DFT results

We ran HSE06@PBE on a freestanding sheet of 3R-GaSe (4-layer) (remark: doubtful) and found that its ionization potential is 5.60 eV. As measured, GaSe (P-6m2) has an ionisation energy of 5.4 eV (ultraviolet photoemission in ultrahigh vacuum).

When a SnSi2(100) slab in I-4m2, no. 119 (8.2 Å film with H-terminated surfaces) is calculated with PBE0@PBE, the ionization potential is 5.15 eV.

We ran PBE+D3 on a freestanding sheet of BiSbSTe2 in R3m, no. 160 (2-layer) (remark: doubtful) and found that its ionization potential is 4.36 eV.

We ran vdW-DF-C09 on a film with its surfaces parallel to the (001) planes of RbBr (approx. thickness 10 Å, Ag instead of the outermost Rb) and found that its ionization potential is 6.54 eV.

When a CuTlSe2(110) slab in I-42d, no. 122 (8.3-Å-thick slab) is calculated with revPBE, the ionization potential is 4.78 eV.

We ran LDA on a theta-Al2O3(100) slab in C2/m, no. 12 (11.6-Å-thick slab) and found that its ionization potential is 7.28 eV.

When a freestanding sheet of ordered W0.5Mo0.5Se2 in C2/m, no. 12 (number of layers: 1) is calculated with PBE+D3(BJ), the ionization potential is 5.17 eV.

We ran HSE03 on a freestanding sheet of theophrastite (H2NiO2) (4-layer) and found that its ionization potential is 4.05 eV.

We ran HSE06+D3(BJ) on an ordered CdS0.5Se0.5(11-20) slab in P3m1, no. 156 (6.4-Å-thick slab) and found that its ionization potential is 6.54 eV.

When an ordered Ba0.5Sr0.5F2(11-20) slab in R-3m, no. 166 (4.3-Å-thick slab) is calculated with LDA, the ionization potential is 6.94 eV.

When the (11-20) surface of SiGe in P-6m2 (9.8 Å film, hydrogen-capped) is calculated with r²SCAN, the ionization potential is 4.73 eV.

When the (11-20) surface of Si2CGe in P3m1 (7.0 Å film) is calculated with PBE, the ionization potential is 4.60 eV.

When a PdPtF6(11-20) slab in R-3, no. 148 (13.2-Å-thick slab) is calculated with PBE, the ionization potential is 7.93 eV.

When an alpha-cristobalite SiO2(001) slab (15.8-Å-thick slab) is calculated with PBEsol, the ionization potential is 8.08 eV. When SiO2 (amorphous) is measured, the ionisation energy is 9.4 eV.

We ran HSE06@PBE on the (11-20) surface of AlGa2As3 in P3m1 (4.0 Å film) and found that its ionization potential is 5.77 eV.

We ran PBE on a NaBiS2(11-20) slab in R-3m, no. 166 (4.0-Å-thick slab) and found that its ionization potential is 4.83 eV.